Crystal & Space group & Case & Functional & Remark & Volume [Å³/atom] & experiment \\
\hline
HAlSe2 & Cm & - & DFT-LDA & - & 18.8 & - \\
Cl$_{4}$In$_{2}$RbTl & P2/m & (010) biaxial strain, ε = +1.2% & r²SCAN & - & 34.0 & - \\
δ-AuSn & - & +2% axial strain in the [1$\bar{1}$00] direction & HISS & - & 22.8 & unstrained AuSn (P63/mmc): volume = 22.35 Å³/atom (diffraction) \\
Fe3PdB2 & Fmm2 & - & HSE & - & 10.2 & - \\
ordered Na$_{1.5}$Li$_{0.5}$Te & P$\bar{4}$m2 & - & r²SCAN & - & 29.9 & - \\
bismuth chromite & R$\bar{3}$c & - & WC & not the ground state & 11.5 & BiCrO3 (C2/c): volume = 11.77 Å³/atom (50 K, diffraction) \\
NaSbSr & F$\bar{4}$3m & - & PET-MAD-S 1.6 (machine-learned potential) & - & 36.8 & - \\
Mg2NF & I41/amd & -1% biaxial strain in the (110) plane & GGA-PBEsol & - & 10.8 & unstrained Mg2NF (I41/amd): volume = 11.00 Å³/atom (diffraction) \\
Al$_{5}$C$_{3}$N & P6$_{3}$mc & (10$\bar{1}$0) biaxial strain, ε = -1.5% & r²SCAN & - & 11.0 & unstrained Al5C3N (P63mc): volume = 11.22 Å³/atom (diffraction) \\
ordered CdSe$_{0.6}$Te$_{0.4}$ & R3m & +1.5% axial strain in the [0001] direction & N12 & - & 31.1 & - \\
defect chalcopyrite CdIn2Te4 & I-4 & at 1 GPa & PET-MAD-S 1.6 (machine-learned potential) & - & 34.9 & CdIn2Te4 (I-4) at ambient pressure: volume = 34.10 Å³/atom (diffraction) \\
ordered Ga$_{0.25}$Al$_{0.75}$P$_{0.25}$As$_{0.75}$ & Cm & - & GFN1-xTB (tight binding) & - & 22.0 & - \\
Ba$_{6}$Cd$_{2}$In$_{3}$Na & Immm & (010) biaxial strain, ε = +2% & r²SCAN & - & 40.2 & - \\
dhcp Pd & P63/mmc & - & GFN1-xTB (tight binding) & - & 15.9 & Pd (Fm-3m): volume = 14.71 Å³/atom (diffraction) \\
AlRhSrZr & F$\bar{4}$3m & - & vdW-DF-cx & - & 19.3 & - \\
ordered LaIn$_{0.5}$Ga$_{1.5}$Al$_{2}$ & Amm2 & -0.8% axial strain in the [001] direction & GGA-PBEsol & - & 20.8 & - \\
BaYF5 & P4/mmm & -1.5% biaxial strain in the (001) plane & r²SCAN & - & 13.9 & - \\
Ba$_{2}$LuO$_{6}$P & Fm$\bar{3}$m & (001) biaxial strain, ε = +1.6% & PET-MAD-S 1.6 (machine-learned potential) & - & 12.8 & - \\
Mo$_{2}$N$_{3}$V & R32 & - & WC & - & 9.5 & - \\
Al$_{2}$Se$_{5}$ & I4/m & (001) biaxial strain, ε = +0.5% & r2SCAN+D3(BJ)-ATM & - & 24.6 & - \\
wurtzite gallium(III) phosphide & - & (10$\bar{1}$0) biaxial strain, ε = -0.75% & r²SCAN & - & 20.0 & unstrained GaP (F-43m): volume = 20.24 Å³/atom (diffraction) \\
Pt2Mo-type Ni$_{2}$V & - & (001) biaxial strain, ε = -2.4% & GGA-PBEsol & - & 10.7 & unstrained Ni2V (Immm): volume = 11.57 Å³/atom (diffraction) \\
CdSSe$_{2}$Zn$_{2}$ & Cm & - & DFT-LDA & - & 22.4 & - \\
ordered Hg$_{0.75}$Zn$_{0.25}$S$_{0.25}$Te$_{0.75}$ & R3m & - & r2SCAN0 & - & 30.5 & - \\